DFT results

When rutile (TiO2) is calculated with rVV10, the V/N is 10.7 Å^3/atom. In the lab, it shows a volume of 10.41 Å³/atom (diffraction). We ran DFT (r2SCAN) on NdIr2 in Fd-3m and found that its unit cell dimension a is 7.645 Å. As measured, it has a = 7.605 Å (C15 Cu2Mg type). We ran revPBE on cubic Laves phase ScCo2 and found that its magnetic moment is 0.62 μB per atom. When CuFeSe2 in P-42m, #111 is calculated with r2SCAN0, the V/N is 22.7 Å^3/atom. Experimentally, CuFeSe2 (P-42c) has a volume of 21.12 Å³/atom (diffraction). When Ba2V2Te2O11 in P21/m, #11 is calculated with revPBE+D3, the V/N is 16.4 Å^3/atom. Experimentally, it has a volume of 16.18 Å³/atom (293 K, diffraction). We ran revPBE on monazite-type LaVO4 and found that its V/N is 14.6 Å^3/atom. Measurements on it find a volume of 13.91 Å³/atom (diffraction). When Sr2CuO2Br2 in I4/mmm, #139 is calculated with r2SCANh, the calculated minimum vertical gap between the valence and conduction bands is 2.62 eV. When cubic perovskite RbCoF3 is calculated with r2SCANh, the V/N is 13.8 Å^3/atom. When inverse spinel NiFe2O4 in Imma, #74 is calculated with r2SCAN+D4, the unit cell dimension a is 5.941 Å, the lattice parameter b is 5.868 Å and the c-axis lattice parameter is 8.280 Å. When wolframite-type MgWO4 in P2/c is calculated with DFT (PBEsol), the unit cell dimension a is 4.695 Å, the lattice parameter b is 5.685 Å, the c-axis lattice parameter is 4.925 Å and the lattice angle β is 90.58 deg. In experiments on it, a = 4.688 Å (single crystal, 293 K, single-crystal X-ray diffraction, on the paper's own axes). When YbVO4 in I41/amd is calculated with AM05, the V/N is 12.9 Å^3/atom. When it is measured, the volume is 12.87 Å³/atom (diffraction). When B20 MnSi in P213 is calculated with HSEsol, the calculated electronic band gap is 0.00 eV. Experimentally, MnSi (P213) has a band gap of 0 eV (a metal, no gap). We ran r2SCAN+D4 on rutile FeF2 and found that its stiffness matrix element C33 is 187 GPa, its stiffness matrix element C44 is 36.3 GPa and its stiffness matrix element C66 is 83.1 GPa. Experimentally, it has a C33 of 184 GPa (1.5 K). When marokite (CaMn2O4) is calculated with BEEF-vdW, the calculated minimum vertical gap between the valence and conduction bands is 1.88 eV. When cubic Ag3PO4 is calculated with RPBE, the V/N is 15.1 Å^3/atom. Experimentally, Ag3PO4 (P-43n) has a volume of 13.68 Å³/atom (diffraction). When cubic NiO is calculated with vdW-DF-cx, the V/N is 8.8 Å^3/atom. When it is measured, the volume is 9.08 Å³/atom (diffraction).